DFT results

compound, space group, system, functional, remark, result, lab value
face-centered cubic potassium, -, -, AM05, -, calculated band gap E_g 0.00 eV, "K (Im-3m): band gap 0 eV (a metal, no gap)"
Co₃Ni₂Ag, "P3̄m1, trigonal", -, rev-vdW-DF2, -, net magnetic moment μ 1.01 μB/atom, -
TaNb2N3, Cm, +1.5% uniaxial strain along [010], DFT (PBE), -, density of states N(E) averaged over approximately E_F ± 0.2 eV 0.082 states/eV per atom, -
W4S3Se2Te3, Pm, "+3% biaxial strain in the (001) plane, other dimensions held", rev-vdW-DF2, doubtful: two programs disagree under rev-vdW-DF2, energy relative to the unstrained structure 25.45 meV atom⁻¹, -
CoNiO₂, "P2/m, monoclinic", +1.6% (100) biaxial strain, AM05, -, net magnetic moment μ 0.00 μB/atom, -
δ-AuSn, P63/mmc, +1% uniaxial strain along [11-20], LAK, -, calculated band gap E_g 0.00 eV, "unstrained AuSn (B8_1, P63/mmc): band gap 0 eV (a metal, no gap)"
Nb3Se2S4, -, sheet, DFT (PBEsol), -, workfunction 5.91 eV, -
FeCoPt2, Cmmm, +3% shear strain between [001] and [010], DFT (PBEsol), -, density of states N(E) averaged over approximately E_F ± 0.4 eV 0.992 states/eV per atom; spin polarization P close to the Fermi level -46.96 %; maximum site-projected spin moment 2.955 μ_B; energy relative to the unstrained structure 5.139 meV atom⁻¹; shearing stress (τ) 4.163 GPa, -